HSE06 run on zirconium triselenide (P21/m) finished: calculated bandgap energy = 0.69 eV [measured: band gap 1.1 eV (single crystal, 295 K, optical absorption)]
HSE06 run on magnesium hydroxyfluoride (Pnma) finished: calculated bandgap energy = 6.89 eV
r2SCAN run on CaSb4Te7 (P-3m1) finished: calculated bandgap energy = 0.60 eV
HSE06 run on half-Heusler BiPdSc finished: calculated bandgap energy = 0.35 eV
r2SCAN+U+rVV10 run on Mn3O6W (R-3) finished: calculated bandgap energy = 2.11 eV
r2SCAN run on Ru2WZn (Fm-3m) finished: calculated bandgap energy = 0.00 eV
HSE06 run on BeN2Sr2 (C2/m) finished: calculated bandgap energy = 1.71 eV
r2SCAN+rVV10 run on Na2P2Si (Ibam) finished: calculated bandgap energy = 1.13 eV